Calculated properties

DFT-r2SCAN run on IrRh2Te3S6 (C2/m) finished: energy of formation = -0.34 eV per atom
DFT-HSE06 run on Sr₂In₂O₅ (strontium indium oxide) (P4/mmm) finished: lowest optical phonon at the zone centre (negative if imaginary) = -85.61 cm⁻¹
DFT-PBEsol run on KIO₃ (potassium iodate) (R3c) finished: theoretical band gap = 2.42 eV [experiment: KIO3 (P1): optical gap = 4.02 eV (single crystal, 298 K, optical absorption edge)]
DFT-HSE06 run on SiCO₄ (P1) finished: theoretical band gap = 8.32 eV
SCAN+rVV10 run on Pt₂ZrS₄Se₂ (Cm) (remark: doubtful: the cells may differ in a second way, such as a distortion that only some of them made, so their differences needn't come from the stated change) finished: mean electron mass = 0.79 electron masses
rVV10 run on PtTiS₃Se (P3m1) finished: lowest optical phonon at the zone centre (negative if imaginary) = 34.59 cm⁻¹
HSE06+D3(BJ) run on ZrPtSSe3 (P3m1) finished: theoretical smallest direct gap = 0.991 eV
DFT-r2SCAN run on RbTe (rubidium telluride) (Pbam) (remark: without LO-TO splitting) finished: top optical phonon = 165 cm⁻¹
GAM run on intermetallic TiRu₃ (Pm3̄m) finished: lowest optical phonon at the zone centre (negative if imaginary) = 170.4 cm⁻¹
DFT-r2SCAN run on NiLaON (Pmmm) finished: density = 7.263 g/cm³, mean distance to the nearest neighbour = 2.086 Å, mean distance from O to its 2 nearest neighbours = 1.967 Å, mean distance from N to its 2 nearest neighbours = 1.900 Å
MS-B86bl run on Mn₂As (dimanganese arsenide) (P4/nmm) finished: volume = 13.5 Å³ per atom [experiment: volume = 14.86 Å³/atom (diffraction)]
DFT-HSE06 run on K₂Ag₂ThS₄ (potassium silver thorium sulfide) (C2/m), +1.6% [100] uniaxial strain finished: volume = 25.7 Å³ per atom
DFT-HSE06 run on Pb₂GeSeTe₂ (Imm2) finished: volume = 30.7 Å³ per atom
PET-MAD-S 1.6 (machine-learned potential) run on Sr2CdBi2 (Cmc21) finished: bulk modulus = 27 GPa
DFT-r2SCAN run on W₂TaCN₂ (Cm) finished: density = 15.60 g/cm³, mean distance to the nearest neighbour = 2.184 Å, lattice constant a = 7.592 Å, lattice constant b = 2.910 Å, lattice constant c = 5.798 Å, β of the conventional cell = 102.0 °
DFT (LDA) run on hexagonal lanthanum oxide (P3̄m1), +3.6% [11̄00]/[0001] shear strain finished: energy relative to the unstrained cell = 4.493 meV/atom, shear stress = 2.566 GPa